Calculated properties

Calculations on ReCu2Cl6 (space group R-3) with optB88-vdW yield a largest site-resolved magnetic moment of 1.61 Bohr magnetons, a μ_0M_s of 0.00 T and a ferromagnetic stabilization energy relative to the lowest competing magnetic order of -41 meV per magnetic atom. Calculations on CdHg8PbTl2Rb4S16 (space group F222) with r²SCAN+rVV10 yield a lowest zone-center optical phonon frequency of 28 cm⁻¹ and a highest optical phonon frequency for q → 0 including the nonanalytic term of 367 cm⁻¹. Calculations on the (31-2) surface of LiMo3B8 (space group C2/m) with r2SCAN meta-GGA yield an electron work function of 4.6 eV. Calculations on Ir2Sr3O7 (space group C2/c) with r2SCAN meta-GGA yield a modulus of elasticity in shear of 55 GPa and a Young's modulus (Y) of 148 GPa. Calculations on Sr3AsI3 (space group I4132) with r2SCAN meta-GGA yield a D_calc of 4.24 g/cc, an energy above the lowest-energy combination of other phases of -18 meV/atom and an atomization energy per atom of 3.56 eV per atom. Calculations on the (111) surface plane of cubic V2AlO4 with r2SCAN meta-GGA yield an electron work function of 2.8 eV. With PBEsol ΔSCF, scaled to measurement, we obtain for GdLiRb2H6 (space group Fm-3m) a predicted lowest Ce³⁺ 4f → 5d excitation energy of 2.37 eV. Calculations on cristobalite-type BPO4 (space group I-4) with HSE06 hybrid DFT yield a volume per atom of 11 Å³ per atom. In experiments on it, the volume is 10.38 Å³/atom (diffraction).